compound & space group & theory & mean atomic volume [Å^3/atom] & measured \\
\hline
LaPt2Zn2 & I4/mmm, #139 & PBEsol & 18.9 & - \\
Ag6InSb & I4/mmm & HSE06 & 19.6 & - \\
CsLi3Ta3NbS12 & R-3 & r²SCAN & 20.0 & - \\
GaAl4P4As & Cm, #8 & HSE06 & 20.9 & - \\
HfZr2N & Cmc2_1, #36 & r²SCAN & 17.9 & - \\
ordered InP0.2As0.8 & I4/mmm, #139 & PET-MAD-S 1.6 (machine-learned potential) & 22.5 & - \\
La2Rh2In & Cmce, #64 & PBEsol & 22.7 & - \\
Ca5As4P4 & C2/m, #12 & r²SCAN & 23.9 & - \\
anti-CdI2-type Ta2C & - & HSE12s & 13.7 & volume 13.77 Å³/atom (293 K, diffraction) \\
Hf2TiCrN4 & I-4m2, #119 & r²SCAN & 10.6 & - \\
Ba2CaGeTe4 & P2/m, #10 & PBEsol & 34.9 & - \\
La2Ni2Ga & P4/mbm, #127 & r²SCAN+rVV10 & 20.8 & - \\
Pt5Au & P4/mmm, #123 & PBEsol & 15.3 & - \\
SrBe2PAs & I4mm, #107 & PBEsol & 17.2 & - \\
Bi4Se3O4 & Amm2, #38 & r²SCAN & 19.9 & - \\
Zr2TiIr2RhIn3 & Amm2, #38 & r²SCAN & 18.2 & - \\